First-principles data

vdW-DF3-opt1 run on Cu8Se3O (space group F-43m, cubic) finished: mean atomic volume = 20.1 Å³ per atom
Stillinger-Weber (force field) run on ordered Cd0.75Hg0.25S0.5Te0.5 (space group P3m1, trigonal), +2% strain applied along the [0001] axis finished: mean atomic volume = 29.3 Å³ per atom
LDA run on GaAsSSe3 (space group P1) finished: mean atomic volume = 23.9 Å³ per atom
r2SCAN+SOC run on AlAgPtPd (space group I4/mmm, tetragonal) finished: mean atomic volume = 15.1 Å³ per atom
PBEsol run on HgZn2SeTe2 (space group Imm2) finished: mean atomic volume = 28.0 Å³ per atom
PBEsol run on ordered MgSi0.5Ge0.5As2 (space group I-4, tetragonal) finished: mean atomic volume = 24.0 Å³ per atom
r2SCAN+SOC run on Al2InNAs2 (space group Cm, monoclinic) finished: mean atomic volume = 19.3 Å³ per atom
PBEsol run on wurtzite beryllium sulfide (space group P6_3mc, hexagonal), at p = 1.5 GPa finished: mean atomic volume = 14.0 Å³ per atom
r2SCAN+D3(BJ) run on VS2 (vanadium disulfide) (space group R3m, rhombohedral), -3.6% strain applied along the [1-100] axis finished: mean atomic volume = 17.0 Å³ per atom
r2SCAN+rVV10 run on graphite (carbon) (space group P6_3/mmc, hexagonal), -1% strain applied along the [1-100] axis finished: mean atomic volume = 8.6 Å³ per atom [measured: unstrained C (P63/mmc): volume 8.82 Å³/atom (diffraction)]
r2SCAN run on InPdPtSc (space group F-43m, cubic) finished: mean atomic volume = 17.4 Å³ per atom
HSE06 run on stannite SnCoAg2S4 (remark: not the ground state) finished: mean atomic volume = 23.0 Å³ per atom